First-principles data

Ba2CaSeO6 (Fm-3m, cubic) | LDA | volume 13.2 Å³ per atom
Al2Ga2TeSSe4 (Pm, monoclinic) | rVV10 | formation energy -0.63 eV per atom
CdZn3S3Se (R3m, rhombohedral), +4.5% shear strain between [0001] and [11-20] | GGA-PBEsol | theoretical smallest direct gap 1.180 eV
Ti2Pt2GeSi (R3m, rhombohedral), -2% biaxial strain in the (0001) plane | r²SCAN | energy relative to the unstrained cell 14.46 meV/atom | mean in-plane stress, positive in tension -6.872 GPa
barium silver phosphide (Ba2Ag3P) (Pmm2, orthorhombic) | PET-OMat-S (machine-learned potential) | formation energy -0.46 eV per atom
titanium platinum lead silicide (Ti4Pt4Pb3Si) (Amm2, orthorhombic), on the lattice of Ti4Pt4Ge3Si | HSE06 | theoretical band gap 1.08 eV
potassium gallium tin sulfide (KGaSnS4) (I-4, tetragonal) | PET-MAD-S 1.6 (machine-learned potential) | bulk modulus 21 GPa
zirconium iron silicide (ZrFe2Si2) (I4/mmm, tetragonal) | GGA-PBEsol | lowest optical phonon at the zone centre (negative if imaginary) 161.7 cm⁻¹
strontium gold platinum silicide (SrAuPtSi2) (I-4m2, tetragonal) | GGA-PBEsol | density of states within about 0.2 eV of the Fermi level 0.470 states/eV per atom | shear modulus (Hill average) 46.02 GPa | Young's modulus (Hill average) 120.8 GPa | elastic constant C11 176.4 GPa | elastic constant C12 55.90 GPa | elastic constant C13 82.67 GPa
zirconium tin oxide (ZrSnO4) (Cmmm, orthorhombic) | r²SCAN | highest zone-centre vibration of the computed cell 764.9 cm⁻¹
tantalum oxide (Ta2O5) (Cmmm, orthorhombic), at 1.5 GPa | PET-OMAD-S (machine-learned potential) | volume 13.7 Å³ per atom [experiment: Ta2O5 (Pmmm) at ambient pressure: volume = 12.73 Å³/atom (diffraction)]
ordered Ni2Ge0.5Si0.5 (P4/mmm, tetragonal) | r²SCAN (remark: without LO-TO splitting) | highest zone-center phonon frequency 422 cm⁻¹
Ta2NbWGe2Si6 (I4mm, tetragonal) | r2SCAN+SOC | density of states within about 0.4 eV of the Fermi level 0.252 states/eV per atom
magnesium silver tin telluride (MgAg2SnTe4) (I-42m, tetragonal) | HSE06 | theoretical smallest direct gap 0.813 eV
Fe-Co-Ni compound Fe2CoNi3 (P2/m, monoclinic), on the lattice of Fe2CoPt3 | HSE06 (remark: doubtful: the cell isn't fully relaxed) | theoretical band gap 0.00 eV
MgTa2Zr (P4mm) | WC | density of states within about 0.2 eV of the Fermi level 0.948 states/eV per atom